DFT results

## Nb5ZrN6 [No. 155], neutral Nb-site vacancy (VNb) (site 2 of 2), 48-atom supercell, referenced to the pure elements
r2SCAN+D3(BJ)-ATM+SOC results
remark: doubtful: it includes the strain energy of another functional's geometry
defect formation energy: 2.02 eV

## Li2O [No. 225], (311) facet, 18.0 Å thick film
r²SCAN results
surface energy: 1.66 J/m²

## GaIn2ScN4 [No. 8], (010) facet, 6.4 Å thick film
HSE results
electron affinity: 3.99 eV

## IrNb2Si2 [No. 127], (100) facet, 6.1 Å thick film
r2SCAN+SOC results
work function: 4.50 eV

## TiSi5C6 [No. 146], neutral Si-site vacancy (VSi) (site 1 of 3), 48 atoms per supercell
MN15 results
theoretical widest gap near the Fermi level: 3.105 eV
theoretical gap between filled and empty levels: 3.105 eV
net spin moment of the cell: 2 μB
largest spin moment on one atom: 0.336 μB

## TeO3 [No. 167], Te-site Pt (PtTe), 1 out of 8
r2SCAN+D3(BJ) results
theoretical widest gap near the Fermi level: 0.959 eV
theoretical gap between filled and empty levels: 0.000 eV
experiment: undoped TeO3 (R-3c): optical gap = 3.1 eV (at an unstated temperature, by diffuse reflectance)

## Cs6AgAu3I2 [C2]
SevenNet-l3i5 (machine-learned potential) results
highest zone-centre vibration of the computed cell: 60.17 cm⁻¹
energy of mixing from Cs3Au2I and Cs3Ag2I in the C2/c structure: -1.783 meV/atom

## SnPb3SeTe3 [No. 160]
r²SCAN results
remark: doubtful: the cell may not be fully relaxed
lattice constant c: 44.38 Å

## WRh2 [I41/amd], (001) surface, 22.9 Å film
r2SCAN+SOC results
theoretical band gap: 0.00 eV

## ZnBeTe2 [No. 8], (010) facet, 10.3 Å thick film
HSE results
theoretical smallest direct gap: 2.979 eV

## Al3Co3Ru3Zr2Hf [No. 44]
r²SCAN results
density: 8.833 g/cm³
mean distance to the nearest neighbour: 2.650 Å
lattice constant a: 4.338 Å
lattice constant b: 13.02 Å
lattice constant c: 6.136 Å
mean distance from Hf to its 8 nearest neighbours: 2.651 Å

## Co2YSi2 [No. 139]
SCAN+rVV10 results
remark: doubtful: it includes the strain energy of another functional's geometry
energy of formation: -0.82 eV per atom

## Sn2Rh [No. 225]
HSE12s results
density of states within about 0.2 eV of the Fermi level: 0.311 states/eV per atom
mean Fermi velocity: 10.34 10⁵ m/s

## Ag4Pd5 [No. 139], (100) facet, 16.8 Å thick film
HSE results
remark: doubtful: it includes the strain energy of another functional's geometry
surface energy: 1.39 J/m²

## Bi2La6AsTe3 [No. 2], Bi-site Pb (PbBi), 1 out of 6
HISS results
density of states within about 0.4 eV of the Fermi level: 0.325 states/eV per atom

## BaSr2Ag12 [Fmmm]
MACE-MPA-0 (machine-learned potential) results
energy of formation: -0.15 eV per atom